Calculated properties

Task: estimate the r2SCAN meta-GGA result for a (110)-oriented surface of Heusler Ru₂TiSn (4.4 Å slab).
Answer: calculated electronic band gap 0.0 eV

Task: estimate the PBE0 result for BaPbTiSnO₆ (Imm2).
Answer: calculated electronic band gap 4.5 eV

Q: What does HSE06 hybrid DFT give for a (110) slab of ScPdSb (≈9-Å-thick layer, indices in the ordered crystal's lattice basis)?
A: The calculated electronic band gap is 0.4 eV.

Task: estimate the HSE06@PBE result for a two-dimensional structure of gamma-InSe (R3m) (2L).
Answer: calculated electronic band gap 1.6 eV
As measured, InSe (gamma, layered, R3m) has an optical gap of 1.69 eV (few layers, 3 layers, 300 K, photoluminescence).